Task: estimate the PET-OMat-S (machine-learned potential) result for Mn2PdNi5 [Pmmm].
Answer: bulk elastic modulus 172 GPa

When W (Im-3m) is measured, the bulk modulus is 323.2 GPa (bcc).
Q: What does r2SCAN give for tungsten (W)?
A: The bulk elastic modulus is 312 GPa.

Q: What does SevenNet-0+D3(BJ) (machine-learned potential) give for Ru₂SnSeS₂ [Pc]?
A: The bulk elastic modulus is 108 GPa.

As measured, Ir (Fm-3m) has a bulk modulus of 355 GPa (fcc).
Task: estimate the PBE result for iridium (Ir).
Answer: bulk elastic modulus 350 GPa

Task: estimate the PBEsol result for InAl₂Sb₃ [P3m1].
Answer: bulk elastic modulus 50 GPa

Experimentally, GeS (alpha-SnS type, Pnma) has a bulk modulus of 40.7 GPa.
Task: estimate the PET-OMAD-S (machine-learned potential) result for germanium monosulfide (GeS) [R3m].
Answer: bulk elastic modulus 51 GPa

Measurements on Sn3N4 (Fd-3m) find a bulk modulus of 158 GPa (powder, high-pressure X-ray diffraction in argon).
Q: What does MACE-MPA-0 (machine-learned potential) give for tin nitride (Sn₃N₄) [I-43d]?
A: The bulk elastic modulus is 111 GPa.

In experiments on MgSiO3 (perovskite type, Pnma), the bulk modulus is 260 GPa.
Task: estimate the MACE-MPA-0 (machine-learned potential) result for LiNbO3-type magnesium metasilicate.
Answer: bulk elastic modulus 216 GPa